Calculated properties

* orthorhombic TiMn₂Ga₃ (1 0 0) surface (Cmmm), 7.6 Å slab: PBEsol (remark: doubtful) magnetization M 0.77 μ_B/atom
* CsAg3Te2 (C2/m): HSE06 bulk modulus K 9 GPa
* tetragonal Pd₂CuIn (1 0 0) surface (I4/mmm), 10.1 Å slab: HSE06 (remark: doubtful) DOS within ~0.2 eV of EF 0.293 states/eV per atom
* tetragonal CrRh (1 1 0) surface (P4/mmm), 9.2 Å slab: HSE06 computed band-gap energy 0.00 eV
* monoclinic CsAgTeS₃ (P2₁/c): MACE-MPA-0 (machine-learned potential) cell volume per atom 31.9 A^3/atom
* cubic Pt₃In₈Ga (Pm3̄m): LDA DOS within ~0.4 eV of EF 0.344 states/eV per atom
* tetragonal MnPdP (P4/nmm), neutral P vacancy defect (Vac_P), supercell size: 24 atoms, reference: pure elements: MACE-MPA-0 (machine-learned potential) E_form 2.64 eV
* tetragonal ScPd₂In₇ (1 0 0) surface (I4/mmm), 6.8 Å slab: r²SCAN γ_surf 0.86 J/m2
* tetragonal PrBi₂O₄I (P4/mmm), neutral Bi-on-I antisite (Bi_I), 32-atom supercell: MS0 DOS within ~0.4 eV of EF 0.364 states/eV per atom, spin polarization near the Fermi level 69.08 %, total spin moment per cell 7.097 Bohr magnetons, maximum local spin moment 1.730 Bohr magnetons
* hexagonal Ti₄AlAsN₂ (P6̄m2), neutral Al self-interstitial (Alᵢ), 32-atom supercell: r²SCAN maximum host-atom displacement 0.856 Å
* orthorhombic Si₃CGe₂ (C222₁), Sn incorporated on the C sublattice (Sn_C), substitution level 1/4: vdW-DF3-opt1 (remark: doubtful: it includes the strain energy of another functional's geometry) substitution energy E_sub 1.37 eV
* rhombohedral Rb₂InBiBr₆ (R3): PBEsol cell volume per atom 38.8 A^3/atom
* monoclinic Ba₃AlGaGeSi (Cc): r²SCAN DOS within ~0.4 eV of EF 0.395 states/eV per atom, Ba₃Al₂GeSi–Ba₃Ga₂GeSi mixing energy (C2/c endmembers as reference) -2.973 meV per atom
* orthorhombic CdZn₃SeS₂Te (Imm2): PET-OMat-S (machine-learned potential) cell volume per atom 24.8 A^3/atom
* monoclinic Ba₃TcO₆ (0 1 0) surface (C2/m), 12.0 Å slab: BEEF-vdW vacuum work function 2.93 eV
* monoclinic Cd₄ZnSeTe₄ (0 1 0) surface (Cm), 8.9 Å slab: r²SCAN electron affinity χ 3.73 eV
* Pb6Se5 (C2/m), Bi substituting for Pb (site 2 of 2), 1 in 18: HSE06 (remark: doubtful: it includes the strain energy of another functional's geometry) substitution energy E_sub 0.76 eV
* hexagonal PdIn (P6/mmm), neutral He in an interstitial position (Heᵢ), 36-atom supercell: r²SCAN DOS within ~0.4 eV of EF 0.379 states/eV per atom
* monoclinic Ga₇AlSb₈ (Cm), Sn incorporated on the Ga sublattice (Sn_Ga) (site 5 of 7), substitution level 1/21: r²SCAN (remark: doubtful) substitution energy E_sub 1.06 eV
* monoclinic OsRuP₄ (1 1 0) surface (P2/m), 10.1 Å slab: HSE06 (remark: doubtful) vacuum work function 4.92 eV
* BiInSe3 (Pnma), (010) surface, 4.1 Å film: r²SCAN IP 6.18 eV
* trigonal sodium sulfite (P3̄): HSE06 computed largest Eg near the Fermi energy 6.445 eV, computed E_LUMO − E_HOMO 6.445 eV
* Sb4O5Cl2 (P21/c), F substituting for Cl, 1 in 8: HSE06 computed largest Eg near the Fermi energy 3.705 eV, computed E_LUMO − E_HOMO 3.705 eV [observed: undoped Sb4O5Cl2 (monoclinic, P21/c): band gap = 3.38 eV (powder, UV-vis diffuse reflectance)]
* ZrPtPd2 (Cmcm): PBEsol (remark: without LO-TO splitting) top zone-centre optical mode 207 cm⁻¹